monoclinic Na3GeTe3 in C2/c
functional: r²SCAN+rVV10
volume: 31.1 Å³/atom

tetragonal Ni5Be3 in P4/mmm
functional: DFT (r2SCAN)
volume: 9.1 Å³/atom

trigonal ordered Mg0.8Cd0.2Se in P3m1, As incorporated on the Se sublattice (AsSe)
functional: the study of a defect (r²SCAN+rVV10, against HSE06's band edges)
defect's formation energy in mid-gap, under the growth that favours it: 0.98 eV

tetragonal V2Os3Al in P4/mmm, neutral Al vacancy (Vac(Al)), Al-rich conditions
functional: DFT (r2SCAN)
formation energy: 3.02 eV

SnTeS in P21/c
functional: r²SCAN+rVV10
magnetic moment: 0.00 μB/atom

cubic Sr3Rh4Sn4 in I-43m
functional: DFT (r2SCAN)
shear modulus: 32 GPa
Young's modulus: 86 GPa

(1 0 1)-oriented tetragonal Hg2GeTe4 surface in I-4
functional: r²SCAN+rVV10
remark: may be polar
surface energy: 0.41 J/m2

Mg15PbC8 in F-43m
functional: r²SCANh
formation energy: 0.34 eV/atom

Hg2ZnS3 in Cmc21, (100) surface
functional: r²SCAN+rVV10
semilocal electron affinity: 5.27 eV
semilocal ionisation energy: 5.89 eV

tetragonal Tl2SnCl4F2 in I4/mmm
functional: HSE06+D3
calculated band gap: 4.65 eV

(2 0 -1)-oriented monoclinic Pd8Ga2Te surface in C2/m
functional: PET-MAD, on structures that it relaxed and DFT didn't
remark: on (20−1), with the saddle 0.08 eV below the gas
barrier to splitting gaseous H2 by a learned potential, which relaxed the structures: 0.00 eV

SrGa2 in P6/mmm, face: (0 0 1), rich: Ga
functional: DFT (r2SCAN)
surface energy of the lowest termination of (001) at the Ga-rich limit: 0.77 J/m²
work function of the lowest termination of (001) at the Ga-rich limit: 3.75 eV

tetragonal AgCuInGaTe4 in I-4
functional: the study of doping limits (r²SCAN, against HSE06's band edges)
n-type doping limit below the conduction-band bottom: 0.30 eV
p-type doping limit above the valence-band top: -0.24 eV
lower doping limit: -0.24 eV

TlSbTe2 in R-3m, (0001) surface
functional: r²SCAN+rVV10
surface energy: 0.33 J/m2

Pr15SbI16O80 in C2
functional: a fit to the RPA's screening (on r²SCAN's bands)
inverse range of the screening: 1.31 Å⁻¹

rhombohedral Hf16C5N3 in R-3m
functional: DFT (r2SCAN)
formation energy: -0.95 eV/atom

hexagonal Sr7Au3 in P6_3mc
functional: DFT (r2SCAN)
formation energy: -0.54 eV/atom

orthorhombic CuAg24Sn7 in Imm2
functional: DFT (r2SCAN)
bulk modulus: 91 GPa

(0 0 1)-oriented tetragonal Hf2Pd surface in I4/mmm
functional: RPBE
adsorption energy of C by RPBE: 0.937 eV
adsorption energy of CH3 by RPBE: 0.48 eV
adsorption energy of C less that of CH3 by RPBE: 0.46 eV

triclinic Sr2FeIrO6 in P-1
functional: DFT (r2SCAN)
calculated band gap: 0.00 eV

orthorhombic PS in Pbcn
functional: r²SCAN+D4
volume: 21.8 Å³/atom
expt.: PS (C2/c): volume 23.57 Å³/atom (diffraction)

orthorhombic NaGdTi2O6 in Pmn2_1
functional: r²SCAN+U
volume: 11.1 Å³/atom

trigonal Ba6Ru3O12Cl2 in P-3m1
functional: DFT (r2SCAN)
bulk modulus: 60 GPa

monoclinic Ca2GaGeN in P2_1/m
functional: DFT (r2SCAN)
formation energy: -0.85 eV/atom

orthorhombic CsTbZnSe3 in Cmcm
functional: hybrid DFT (HSE06)
remark: 4f levels left out
calculated band gap: 3.00 eV

tetragonal Ca2YW2O8(AsO4) in I4_1/a
functional: hybrid DFT (HSE06)
calculated band gap: 5.46 eV

(2 1 0)-oriented perovskite SrVO3 surface
functional: DFT (r2SCAN)
work function: 3.34 eV

monoclinic Cu2MgSiSe3S in Cm, Sb incorporated on the Se sublattice (SbSe)
functional: r²SCAN, against HSE06's band edges
defect's acceptor level, above the valence-band top: 1.27 eV
defect's deepest level, from the nearer band edge: 0.95 eV

triclinic Lu2ZrO5 in P-1
functional: hybrid DFT (HSE06)
calculated band gap: 5.46 eV

tetragonal SrHfN2 in P4/nmm
functional: DFT (r2SCAN)
magnetic moment: 0.00 μB/atom

Fe3Ni4Ga in I4/mmm
functional: DFT (r2SCAN)
spin polarisation of the current, negative for the minority spin: 55 %
lowest plasma frequency of any direction: 4.70 eV
highest plasma frequency of any direction: 4.82 eV
resistivity times mean free path: 12.3 10⁻¹⁶ Ω m²
resistivity times mean free path, along the best axis: 12.1 10⁻¹⁶ Ω m²
resistivity times mean free path, along the worst axis: 12.4 10⁻¹⁶ Ω m²

cubic MgRhSb in F-43m
functional: DFT (r2SCAN)
formation energy: -0.57 eV/atom